Calculated properties

rhombohedral As3Li3Mg5Sn (R3m) by DFT (r2SCAN) -> ab-plane effective electron mass 0.32 m_e, electron effective mass along [001] 0.29 m_e
ThCl4 (I41/a) by r2SCAN+rVV10 -> volume 26 Å³ per atom; vs measured: ThCl4 (I41/amd): volume = 26.88 Å³/atom (diffraction)
CoPtBe2 (Fm-3m) by DFT (r2SCAN) -> bare Drude plasma energy 5.80 eV, lowest plasmon frequency 22.93 eV, −ε1/ε2 at 633 nm 0.02, total solar absorptance of an opaque surface 38 %, luminous transmittance of a 10 nm thick film 17 %, mean ε2 over 800–2500 nm (interband only, no Drude term) 25
cubic Ru4Sc11 (Fm-3m) by DFT (r2SCAN) -> interband part of Im ε(ω) at a photon energy of 0.5 eV 86, interband part of Im ε(ω) at a photon energy of 0.75 eV 40, interband part of Im ε(ω) at a photon energy of 1 eV 22, interband part of Im ε(ω) at a photon energy of 1.25 eV 19, interband part of Im ε(ω) at a photon energy of 1.5 eV 16, interband part of Im ε(ω) at a photon energy of 2 eV 21